Simulation summary

* hexagonal Cr4AlSnC2 in No. 187, +2.4% biaxial strain in the (0001) plane, other dimensions held: DFT-PBEsol avg. NN distance rNN 2.180 Å, smallest first-neighbour distance of carbon 1.980 Å, maximum distance from C to its first-shell neighbors 1.989 Å
* orthorhombic VTi2Si6 in No. 69: SevenNet-l3i5 (machine-learned potential) (remark: without LO-TO splitting) highest Γ-point phonon frequency 375 cm⁻¹
* tetragonal CaSnF4 in No. 129: HSE06@PBE calculated min. direct gap 4.473 eV
* AlNbO4 in P-4m2: DFT-PBE calculated min. direct gap 2.199 eV
* tetragonal HfGeO4 in No. 113, +2.4% biaxial strain in the (001) plane: MACE-MPA-0 (machine-learned potential) volume 12 A^3/atom [expt.: unstrained HfGeO4 (I41/a): volume = 10.34 Å³/atom (diffraction)]
* trigonal ordered Mg0.5Cd0.25Zn0.25O in No. 156, P3m1 order with 10% unlike pairs: SevenNet-0 (machine-learned potential) energy relative to the P3m1 ordering with 20% unlike pairs 6.450 meV atom⁻¹
* rhombohedral NaVO2 in No. 166: DFT-r2SCAN (remark: not the ground state; doubtful: the gap is so narrow that the bands may be crossed or inverted) calculated band gap Eg 0.1 eV
* HfSSe in P63mc, at 1 GPa: r²SCAN+D3(BJ) volume 23 A^3/atom
* monoclinic ordered Zr0.5Hf0.5PdSi2 in No. 6: DFT-PBEsol average DOS within approximately ±0.2 eV of the Fermi level 0.372 states/eV per atom
* beta-Mg3As2 in P-3m1, +1% biaxial strain in the (10-10) plane: PET-MAD-S 1.6+D3(BJ) (machine-learned potential) volume 21 A^3/atom [expt.: unstrained Mg3As2 (Pn-3m): volume = 22.70 Å³/atom (diffraction)]
* HfTaMoC3 in C2/c: PET-MAD-S 1.6 (machine-learned potential) volume 11 A^3/atom
* rhombohedral ZnBi2TiO6 in No. 146: DFT-PBE volume 13 A^3/atom